formula & space group & system & experiment & theory & K$_{0}$ [GPa] \\
\hline
In$_{2}$GaP$_{3}$ & I$\bar{4}$m2 & - & - & PBEsol & 72 \\
SrZn$_{2}$As$_{2}$ & P$\bar{3}$m1 & - & - & PET-OMAD-S (machine-learned potential) & 58 \\
ordered Sc$_{0.25}$Al$_{0.75}$N & Pm$\bar{3}$m & - & - & LDA & 255 \\
alpha-Ta & - & - & bulk modulus = 196 GPa (298 K) & PBEsol & 209 \\
CuAu-type In$_{0.5}$Ga$_{0.5}$P & - & under biaxial strain of +3% in the (001) plane & - & PBEsol & 66 \\
B2 RhAl & Pm-3m & at 1.5 GPa & - & PBEsol & 220 \\
ScAlN2 & R-3m & - & - & PBEsol & 233 \\
B3 ZnO & - & under 6 GPa pressure & ZnO (wurtzite, P63mc) at ambient pressure: bulk modulus = 139.4 GPa & PBEsol & 173 \\
AuAg$_{2}$In & P$\bar{6}$m2 & - & - & PBEsol & 104 \\
NbMoN$_{2}$ & Imm2 & - & - & PBEsol & 358 \\
Hg4Te3S & P-43m & - & - & Stillinger-Weber (force field) & 47 \\
Pb & Fm$\bar{3}$m & under 4 GPa pressure & Pb (Fm-3m) at ambient pressure: bulk modulus = 41 GPa & PET-OMAD-S (machine-learned potential) & 61 \\
HfPtSi & F$\bar{4}$3m & under biaxial strain of +2.4% in the (001) plane & - & PBEsol & 158 \\
ordered Mg$_{0.75}$Zn$_{0.25}$F$_{2}$ & Immm & - & - & PBEsol & 104 \\
LiCu$_{2}$Al & Fm$\bar{3}$m & - & - & PBEsol & 102 \\
GaAlBAs$_{3}$ & P3m1 & - & - & PBEsol & 82 \\
alpha′-Ag$_{3}$In & Pm$\bar{3}$m & - & - & PBEsol & 104 \\
YRu$_{2}$P$_{2}$ & I4/mmm & - & - & PET-OMAD-S (machine-learned potential) & 166 \\
B3As2Sb & I-4m2 & - & - & PBEsol & 127 \\
ordered Zn$_{0.25}$Cd$_{0.75}$Te & P$\bar{4}$3m & - & - & PET-OMAD-S (machine-learned potential) & 42 \\
RuIrCuAg & P4mm & - & - & r2SCAN & 200 \\
ordered PbTe$_{0.5}$Se$_{0.5}$ & P4/mmm & - & - & PBEsol & 50 \\
CsCl-type RuSi & Pm-3m & - & - & PBEsol & 276 \\
NaInSe$_{2}$ & R$\bar{3}$m & under biaxial strain of -3.6% in the (0001) plane & - & PBEsol & 53 \\
VWC & Pmn21 & - & - & r2SCAN & 303 \\
PdBiSe & P2$_{1}$3 & - & - & PBEsol & 95 \\
ordered Ta$_{0.5}$Nb$_{0.5}$Mo & Fm$\bar{3}$m & using the TaWMo$_{2}$ cell parameters & - & r2SCAN & 262 \\
bcc Rb & - & under 6 GPa pressure & Rb (bcc, Im-3m) at ambient pressure: bulk modulus = 2.5 GPa & PET-OMAD-S (machine-learned potential) & 20 \\
ScAlGaN$_{3}$ & P3m1 & - & - & PBE & 223 \\
zinc-blende GaSb & F$\bar{4}$3m & - & bulk modulus = 57 GPa & PBEsol & 52 \\
TaRuGe & P4/nmm & - & - & PBEsol & 202 \\
Pd$_{2}$CuIn & P3m1 & - & - & PET-OMat-S (machine-learned potential) & 110 \\